Calculated properties

Formula, Symmetry, experimental value, Theory, Remark, Result
LaMn2AmO6, Pmc21, -, HSE06, -, calculated lowest direct bandgap 1.46 eV
C7H8O2S, "P-1, No. 2", -, HSE06, -, calculated lowest direct bandgap 3.60 eV; calculated E_g^SOC 3.55 eV
C12H11Br2NO4, "P-1, No. 2", -, HSE06, -, calculated lowest direct bandgap 4.33 eV; calculated E_g^SOC 4.25 eV
TlPrSe2O8, "R-3, No. 148", -, HSE06, 4f levels left out, calculated lowest direct bandgap 5.73 eV; calculated E_g^SOC 5.69 eV; calculated SOC-corrected minimum direct gap 5.69 eV
FeCa3LiO6, "R-3c, No. 167", -, HSE06, -, calculated lowest direct bandgap 2.88 eV
C4H17N8O4PS2, P-1, -, HSE06, -, calculated lowest direct bandgap 4.24 eV; calculated E_g^SOC 4.18 eV
KMnBr2F, P4/mmm, -, HSE06, -, calculated lowest direct bandgap 5.15 eV
Tl3PaU3S8, R-3m, -, HSE06, -, calculated lowest direct bandgap 0.69 eV
Pt2LiK2O6, "C2/m, No. 12", -, HSE06, -, calculated lowest direct bandgap 0.20 eV
BaCo3C4O12, "R3, No. 146", -, r²SCAN+U, -, calculated lowest direct bandgap 3.37 eV
Cu3TeS3F, R3m, -, HSE06, -, calculated lowest direct bandgap 1.81 eV; calculated E_g^SOC 1.36 eV; calculated SOC-corrected minimum direct gap 1.68 eV
Lu4Ba3O9, "R3, No. 146", "band gap = 5.64 eV (powder, diffuse reflectance)", GW (G0W0 from r²SCAN), -, calculated lowest direct bandgap 5.47 eV; quasi-particle pole strength at the valence band top 0.77; quasiparticle renormalization factor Z at the CBM 0.84; calculated E_g^SOC 5.29 eV; calculated SOC-corrected minimum direct gap 5.29 eV
MnCd3Se4, "P-43m, No. 215", -, HSE06, -, calculated lowest direct bandgap 1.85 eV
ScHgKF6, "P-31c, No. 163", -, HSE06, -, calculated lowest direct bandgap 5.40 eV; calculated E_g^SOC 5.25 eV; calculated SOC-corrected minimum direct gap 5.25 eV
Cd2FeP2O8, "P-1, No. 2", -, HSE06, -, calculated lowest direct bandgap 3.24 eV
OsPbCl6, "C2/c, No. 15", -, r²SCAN+rVV10, -, calculated lowest direct bandgap 0.60 eV; calculated E_g^SOC 0.56 eV
molybdite (MoO3), -, "band gap = 2.9 eV (direct); MoO3 (orthorhombic alpha-MoO3, Pnma): smallest direct gap = 3.2 eV (nanostructure, diffuse reflectance spectroscopy)", GW (G0W0 from r²SCAN), -, calculated lowest direct bandgap 4.61 eV; quasi-particle pole strength at the valence band top 0.73; quasiparticle renormalization factor Z at the CBM 0.77; calculated E_g^SOC 3.64 eV; calculated SOC-corrected minimum direct gap 4.61 eV
CdIn4Sb4Se, R3m, -, r²SCAN+rVV10, -, calculated lowest direct bandgap 0.05 eV; calculated E_g^SOC 0.00 eV
γ-glycine (C2H5O2N), "P3_1, No. 144", optical gap = 4.86 eV (UV-vis transmission), HSE06, -, calculated lowest direct bandgap 6.93 eV; calculated E_g^SOC 6.88 eV
Cm3SbO7, Cmcm, -, HSE06, -, calculated lowest direct bandgap 3.62 eV; calculated E_g^SOC 3.08 eV
MgSb2O10P2, "P1, No. 1", -, HSE06, -, calculated lowest direct bandgap 4.06 eV; calculated E_g^SOC 3.90 eV; calculated SOC-corrected minimum direct gap 4.05 eV
NbCeO4, "I4_1/a, No. 88", "NbCeO4 (monoclinic fergusonite, C2/c): band gap = 3.25 eV (powder, 300 K, diffuse reflectance)", HSE06, -, calculated lowest direct bandgap 3.36 eV
Zn2Ba2CsF9, "R3m, No. 160", -, HSE06, -, calculated lowest direct bandgap 7.43 eV; calculated E_g^SOC 7.42 eV
Sr(H2PO2)2, C2/c, -, HSE06, -, calculated lowest direct bandgap 7.14 eV; calculated E_g^SOC 7.02 eV
IrPTe, "Pbca, No. 61", -, HSE06, -, calculated lowest direct bandgap 1.60 eV; calculated E_g^SOC 1.53 eV; calculated SOC-corrected minimum direct gap 1.60 eV
UCrCsS4, "P-1, No. 2", -, HSE06, -, calculated lowest direct bandgap 1.76 eV
FeTa2S6, C2/m, -, HSE06, -, calculated lowest direct bandgap 0.61 eV
Hg2AgTlF8, "Pmmm, No. 47", -, HSE06, -, calculated lowest direct bandgap 0.28 eV; calculated E_g^SOC 0.24 eV; calculated SOC-corrected minimum direct gap 0.24 eV
CuNa2AsS4, "I-4, No. 82", -, HSE06, -, calculated lowest direct bandgap 2.39 eV; calculated E_g^SOC 2.39 eV
Ba2YbNbO6, Fm-3m, -, HSE06, -, calculated lowest direct bandgap 4.51 eV
C10H12N2O, "P-1, No. 2", -, r²SCAN+rVV10, -, calculated lowest direct bandgap 3.02 eV
NiCaNa2F6, "P2_1/c, No. 14", -, HSE06, -, calculated lowest direct bandgap 6.59 eV